Calculations on Se substituting for Te in a sheet of Li$_{2}$TeI$_{6}$ (1 in every 7 substituted) with WC yield a valence band maximum below the vacuum level of 6.35 eV.

With HSE12, we obtain for PdCuBr6 (space group C2/m) a maximum local spin moment of 0.609 μB.

With r²SCAN, we obtain for a neutral Y-on-Al antisite (11-fold site) in YRhAl5 (space group P4/mmm) (56-atom cell) (remark: doubtful) a D(E) averaged from about 0.4 eV below to about 0.4 eV above E$_{F}$ of 0.255 states/eV per atom.

Calculations on a (11-20)-oriented Zn$_{2}$CdS$_{2}$Se surface (space group R3m) (7.9 Å slab) with r2SCAN+D4 yield an E$_{vac}$ − E$_{CBM}$ of 3.69 eV.

With PBEsol, we obtain for Pt5PdCo4Ni2 (space group Imm2) a D(E) averaged from about 0.4 eV below to about 0.4 eV above E$_{F}$ of 1.262 states/eV per atom, a spin polarisation of the electronic states near the Fermi level of -47.95 % and a maximum local spin moment of 1.916 μB.

Calculations on Y2TeSe (space group P4mm) with HSE06 yield a D(E) averaged from about 0.4 eV below to about 0.4 eV above E$_{F}$ of 0.417 states/eV per atom.

With BEEF-vdW, we obtain for a (101)-oriented AlTi$_{5}$Sb$_{2}$ surface (space group I4/mcm) (11.5 Å slab) a work function Φ of 4.03 eV.

Calculations on Hf$_{2}$C (space group P-3m1) with HSE06 yield a volume of 16.6 Å³ per atom.

With r²SCAN, we obtain for a (010)-cut slab of Ni$_{2}$Pt (thickness ≈ 11 Å) a D(E) averaged from about 0.2 eV below to about 0.2 eV above E$_{F}$ of 1.034 states/eV per atom, a spin polarisation of the electronic states near the Fermi level of -76.73 % and a maximum local spin moment of 0.960 μB.

Calculations on a neutral Sr vacancy (next to 6 Ca and 8 Sr) in Sr3Ca4 (space group I4/mmm) (35-atom cell) with r²SCAN yield a mean outward relaxation of the nearest neighbours around the defect of -0.078 angstrom and a maximum host-atom displacement of 0.364 angstrom.

With optPBE-vdW, we obtain for Al substituting for Sn in Pd6Sn2P (space group P31m) (1 in 12) a D(E) averaged from about 0.4 eV below to about 0.4 eV above E$_{F}$ of 0.256 states/eV per atom.

Calculations on the (10-10) surface of LaPdPb (space group P-62m) (20.1 Å film) with vdW-DF3-opt2 yield a work function Φ of 3.23 eV.

Calculations on a (101)-oriented RhNb surface (space group P4/mmm) (4.6 Å slab) with r²SCAN (remark: doubtful: the cells may differ in a second way, such as a distortion that only some of them made, so their differences needn't come from the stated change) yield a surface energy γ of 2.20 J m⁻².

With HSE12s, we obtain for Al$_{5}$Ag$_{4}$Ca$_{2}$ (space group Fmmm) a D(E) averaged from about 0.4 eV below to about 0.4 eV above E$_{F}$ of 0.280 states/eV per atom.

With mBJ, we obtain for Mn substituting for V in wolframite-type InVO4 (space group P2/c) (1 in 4) a total spin magnetic moment of the cell of 2 μB and a maximum local spin moment of 2.325 μB.

Calculations on a neutral Zr vacancy (site 4 of 4) in NbZr$_{4}$CN$_{4}$ (space group R3m) (30-atom cell, chemical potentials of the pure elements) with PET-MAD-S 1.6 (machine-learned potential) yield a formation energy of 5.20 eV.

With r²SCAN, we obtain for the (001) surface of InGa2AlSe6 (space group C2/c) (13.0 Å film) a surface energy γ of 0.29 J m⁻².

Calculations on a (11-20)-oriented SnCu$_{3}$ surface (space group P6$_{3}$/mmc) (11.0 Å slab) with r²SCAN yield a mean distance to the closest neighbouring atom of 2.517 angstrom, a slab thickness between the outermost nuclei of 9.894 angstrom and a minimum nearest-neighbour distance of 2.405 angstrom.

With HSEsol, we obtain for Ba2HfOS3 (space group Immm) a calculated direct gap E$_{g}$,dir of 2.508 eV.

With HSE06, we obtain for double perovskite Mn$_{2}$CrSbO$_{6}$ (remark: not the ground state) a calculated maximum gap around the Fermi energy of 3.292 eV, a calculated E$_{gap}$ (HOMO-LUMO) of 3.292 eV and a maximum local spin moment of 4.405 μB. Measurements on it find an ordered moment of 4.8 μB (for Mn, 2 K, neutron powder diffraction).

With PBEsol, we obtain for a (101)-oriented Fe$_{8}$Si surface (space group I4/mmm) (6.2 Å slab) a work function Φ of 4.28 eV.

Calculations on a (101)-oriented RuMo$_{2}$V$_{3}$ surface (space group P4/mmm) (11.4 Å slab) with MGGAC yield a D(E) averaged from about 0.2 eV below to about 0.2 eV above E$_{F}$ of 0.727 states/eV per atom.

With r²SCAN, we obtain for a neutral Te-on-Sn antisite in SnGeSeTe (space group R3m) (28-atom simulation cell) a mean outward relaxation of the nearest neighbours around the defect of 0.242 angstrom and a maximum host-atom displacement of 0.243 angstrom.

Calculations on Cu$_{3}$Pd$_{8}$ (space group C2/m) with LDA yield a D(E) averaged from about 0.4 eV below to about 0.4 eV above E$_{F}$ of 1.261 states/eV per atom.